Calculated properties

juangodoyite Na2Cu(CO3)2 (P21/c) / r²SCAN / formation energy -1.58 eV/atom
hexagonal Li5Ni3N3 (P-62m, No. 189) / r²SCAN / bulk modulus 83 GPa
Ti3GaC2 (P63/mmc), (20-21) surface / r²SCAN / surface energy 2.23 J/m2
Rb6Si2O7 (P21/c) / G0W0 from r²SCAN / calculated excess of the least direct gap over the band gap by G0W0, before the exciton 0.00 eV
tetragonal Fe3Pd4Cu (P4/mmm, No. 123) / r²SCAN / net magnetic moment 1.38 μB/atom
triclinic BaFe2(P2O7)2 (P-1, No. 2) / PBEsol+DMFT at 600 K, paramagnetic / largest instantaneous local moment along one axis by DMFT 4.75 μB / paramagnet's largest lasting local moment along one axis by DMFT 4.73 μB / gap of the paramagnet by DMFT 4.87 eV
monoclinic BaCuB2O5 (C2, No. 5) / r²SCAN+U+rVV10 / formation energy -2.47 eV/atom
defect chalcopyrite HgGa2S4 (I-4, No. 82) / the RPA on formation and cohesion (on r²SCAN's orbitals) / cohesive energy by the RPA 3.10 eV per atom / formation energy by the RPA -0.70 eV per atom
triclinic CrTi2O5 (P-1, No. 2), element: Ti / PBEsol+U+V / mean U by linear response 5.74 eV / mean V to the ligands by linear response 1.13 eV / d share of the valence-band top by PBEsol+U+V 72 %
Y2CuSe (Cmcm) / r²SCAN / density 5.78 g/cm³ / energy above competing phases 13 meV/atom / cohesive energy 4.81 eV/atom / states at Fermi level 0.52 per eV per atom
w-AlN / r²SCAN+rVV10 / volume 10.4 Å³/atom; vs measured: volume 10.43 Å³/atom (diffraction)
rhombohedral Zr3Co8Cu (R-3m, No. 166) / r²SCAN / formation energy -0.16 eV/atom